Simulation summary

## HfSe2, free-standing 2D crystal, in-plane uniaxial ε = +2.4%, ⊥ shortest lattice translation, other dimensions kept constant
HSE06@PBE results
calculated electronic band gap: 1.30 eV

## KHgAs [P63mc], on the lattice of KSnAs
AM05 results
calculated electronic band gap: 0.00 eV
experiment: unstrained KHgAs (P63/mmc): band gap = 0.14 eV (single crystal, thermal activation fit of resistivity)

## Ag6GeCrS8 [Pm, No. 6], (010) in-plane biaxial strain of +1%
PBEsol results
calculated electronic band gap: 0.16 eV

## SnF2 [P42/mnm, No. 136]
PBEsol results
calculated electronic band gap: 2.48 eV

## MnZnSb2O7 [C2], +1.6% uniaxial strain along [010]
LDA results
calculated electronic band gap: 0.00 eV

## GeSi2C2Sn [Imm2], at 3 GPa
PBEsol results
calculated electronic band gap: 0.00 eV

## alpha-Bi2SeO5
HSE06 results
calculated electronic band gap: 4.04 eV

## marcasite FeS2 [Pnnm], +0.8% uniaxial strain along [001]
GW (G0W0 from PBE) results
calculated electronic band gap: 0.64 eV

## TaSe2 [P63/mmc, No. 194], at the lattice parameters of TaS2
PBE+D3(BJ) results
calculated electronic band gap: 0.00 eV
experiment: unstrained TaSe2 (phase not stated): band gap = 0 eV (a metal, no gap)

## NiFe [Pm-3m, No. 221], at 2.5 GPa
PBE results
calculated electronic band gap: 0.00 eV

## SnYSbTe4, sheet, on the lattice of SnBiSbTe4
HSE03 results
calculated electronic band gap: 0.79 eV

## ordered Sc0.6In0.4N [I4/mmm, No. 139]
HSE03 results
calculated electronic band gap: 1.32 eV

## Mg4ZrN4 [P-43m, No. 215], +1.5% biaxial strain parallel to (001), zero out-of-plane strain
PBE0@PBE results
calculated electronic band gap: 4.02 eV

## WSSe [R3m, No. 160]
GW (G0W0 from PBEsol) results
calculated electronic band gap: 1.14 eV
experiment: WSSe (R3m): optical gap = 1.84 eV (film, 1 layer, photoluminescence band centre)

## K [Im-3m]
r2SCAN+SOC results
calculated electronic band gap: 0.00 eV
experiment: band gap = 0 eV (a metal, no gap)

## ordered W0.4Mo0.6 [C2/m, No. 12], -0.75% uniaxial deformation along [100]
PBEsol results
calculated electronic band gap: 0.00 eV

## ZrP5 [Cmcm, No. 63]
HSE03 results
calculated electronic band gap: 0.00 eV

## Ti2PtNiSi4 [Pm]
PBE results
calculated electronic band gap: 0.00 eV

## ordered HgS0.5Se0.5 [R-3m, No. 166]
PW91 results
calculated electronic band gap: 0.00 eV

## alpha-cristobalite GeO2 [P41212, No. 92]
HSE06 results
calculated electronic band gap: 4.95 eV
experiment: GeO2 (rutile, P42/mnm): band gap = 4.68 eV (10 K, optical absorption)

## GeSi2N4 [Cc, No. 9]
GFN1-xTB (tight binding) results
calculated electronic band gap: 3.54 eV

## ScGeBi3Se7 [P3m1, No. 156], [0001]–[11-20] shear strain: +3.6%
HSEsol results
calculated electronic band gap: 1.05 eV

## CdSiN2 [R3m, No. 160]
LDA results
calculated electronic band gap: 0.00 eV

## ordered Hf0.25Zr0.25Ti0.5O2 [Pm, No. 6], +0.75% uniaxial deformation along [010]
HSE06+D3(BJ) results
calculated electronic band gap: 4.29 eV